| Compound | Symmetry | System | Method | Result | measured |
|---|---|---|---|---|---|
| CsLaTe2 | R-3m | - | hybrid DFT (HSE06) | calculated lowest direct band-gap energy E_dir 2.786 eV | - |
| calcium zirconium oxide | - | (010)-cut slab, thickness t ≈ 10 Å (ordered-cell indices) | HISS | calculated lowest direct band-gap energy E_dir 3.309 eV | - |
| lithium peroxide | Pnma | (001) surface, d_slab = 9.2 Å | hybrid DFT (HSE06) | calculated lowest direct band-gap energy E_dir 4.028 eV | bulk LiO (P63/mmc): optical gap = 3.0 eV (powder, 295 K, UV/Vis diffuse reflectance) |
| lanthanum diselenide | P2_1/c | (001) surface, d_slab = 8.4 Å | DFT (r2SCAN) | calculated lowest direct band-gap energy E_dir 1.818 eV | - |
| Cd4 Se5 Sn1 | I4/mmm | (100) surface, d_slab = 8.1 Å | hybrid DFT (HSE06) | calculated lowest direct band-gap energy E_dir 1.826 eV | - |
| SrTe2 | I4/mcm | - | hybrid DFT (HSE06) | calculated lowest direct band-gap energy E_dir 2.083 eV | - |
| Cd2 Mg2 S3 Te1 | P3m1 | - | hybrid DFT (HSE06) | calculated lowest direct band-gap energy E_dir 1.054 eV | - |
| As2 K1 | C2/m | - | vdW-DF-cx | calculated lowest direct band-gap energy E_dir 0.564 eV | - |
| gallium tantalate | C2/m | (110) surface, d_slab = 3.6 Å | HSE12s | calculated lowest direct band-gap energy E_dir 5.738 eV | - |
| Cs2 I6 Th1 | P-3m1 | (10-10) surface, d_slab = 14.5 Å | DFT (r2SCAN) | calculated lowest direct band-gap energy E_dir 3.511 eV | - |
| half-Heusler VRuSb | F-43m | (110) surface, 6.3 Å film | hybrid DFT (HSE06) | calculated lowest direct band-gap energy E_dir 0.499 eV | - |
| Co1 La1 N3 | C2/m | (010) surface, d_slab = 4.0 Å | HISS | calculated lowest direct band-gap energy E_dir 1.886 eV | - |
| Al5 As3 P2 | C2 | (100) surface, d_slab = 8.8 Å | DFT-PBEsol | calculated lowest direct band-gap energy E_dir 0.611 eV | - |
| Cd1 Hg2 Se1 Te2 | Cmc2_1 | (010) surface, d_slab = 11.7 Å | r²SCAN+D4 | calculated lowest direct band-gap energy E_dir 0.909 eV | - |
| Al1 Bi2 Ga1 | R3m | (11-20) surface, d_slab = 4.5 Å | DFT (LDA) | calculated lowest direct band-gap energy E_dir 1.207 eV | - |
| Bi5SbS2Te7 | Cm | - | HISS | calculated lowest direct band-gap energy E_dir 1.107 eV; m_h* (harmonic average over directions) 0.275 m₀ | - |
| Ga1 N1 O2 Zn2 | Cmc2_1 | - | DFT (LDA) | calculated lowest direct band-gap energy E_dir 1.115 eV | - |
| Rb5Au3O2 | Pbam | (100) surface, 11.0 Å film | DFT (r2SCAN) | calculated lowest direct band-gap energy E_dir 1.000 eV | - |
| lutetium orthovanadate | P2/c | (001) surface, d_slab = 7.6 Å | HISS | calculated lowest direct band-gap energy E_dir 4.702 eV | LuVO4 (I41/amd): optical gap = 3.76 eV (at an unstated temperature, by optical absorption, on a single crystal) |
| Sr2HfTe4 | Pbam | (100) surface, 8.2 Å film | hybrid DFT (HSE06) | calculated lowest direct band-gap energy E_dir 1.688 eV | - |
| ZnGa4As4S | R3m | (11-20) surface, 6.0 Å film | HISS+SOC | calculated lowest direct band-gap energy E_dir 1.356 eV | - |
| orthorhombic inverse perovskite Sr3SiO | - | - | hybrid DFT (HSE06) | calculated lowest direct band-gap energy E_dir 0.785 eV | band gap = 0.84 eV (powder, diffuse reflectance) |
| Bi2 S1 Se2 | Pnma | (001) surface, d_slab = 11.2 Å | HSEsol | calculated lowest direct band-gap energy E_dir 1.978 eV | - |
| Ba1 Ga1 Ge1 H1 | P3m1 | - | DFT (r2SCAN) | calculated lowest direct band-gap energy E_dir 0.568 eV | - |